Formula	Space group	Case	experiment	Functional	Remark	Result
Na3Bi2	C2/c	-1.2% uniaxial strain along [100]	-	DFT-PBEsol	-	longest distance from Na to its first shell of neighbours 4.030 Å; mean transverse strain 0.368 %
HfNb3N4	Pm-3m	-	-	MACE-MPA-0 (machine-learned potential)	-	volume 11 Å³ per atom
hexagonal Mo1 Ni1 Ru2	P-6m2	-	-	DFT-PBEsol	-	calculated band gap 0.0 eV
monoclinic F8 In1 K4 Li1	C2/m	-	-	HSE06@PBE	-	calculated smallest direct gap 6.305 eV
PbCdTe2	R-3m	-	-	DFT-PBEsol	doubtful	density of states within about 0.2 eV of the Fermi level 0.126 states/eV per atom
rhombohedral ordered Na<sub>0.5</sub>Li<sub>0.5</sub>NbO<sub>3</sub>	R3	(0001) biaxial strain, ε = -1%	-	DFT-PBEsol	-	mean electron effective mass 1.23 electron masses
tetragonal ZrGeO<sub>4</sub> (zirconium orthogermanate)	P-4m2	-	-	DFT-PBE	-	formation energy -2.2 eV per atom
cubic As1 Au1 Ca2	Fm-3m	(110) biaxial strain, ε = +1.5%	-	DFT-PBEsol	-	energy relative to the unstrained cell 3.256 meV/atom; mean in-plane stress, positive in tension 1.539 GPa
Y3C2Br	P-3m1	+1.5% biaxial strain in the (0001) plane	-	HSE06@PBE	-	calculated band gap 0.9 eV
MoSTe	R3m	+2% uniaxial strain along [1-100]	-	rVV10	-	volume 22 Å³ per atom
γ-C2S	-	(100) biaxial strain, ε = +2%	unstrained Ca2SiO4 (Pnma): volume = 14.02 Å³/atom (diffraction)	rigid-ion Morse (force field)	-	volume 14 Å³ per atom
orthorhombic In1 Sb1 Se1 Te2	Imm2	(001) biaxial strain, ε = -1.2%	-	SevenNet-l3i5 (machine-learned potential)	-	volume 30 Å³ per atom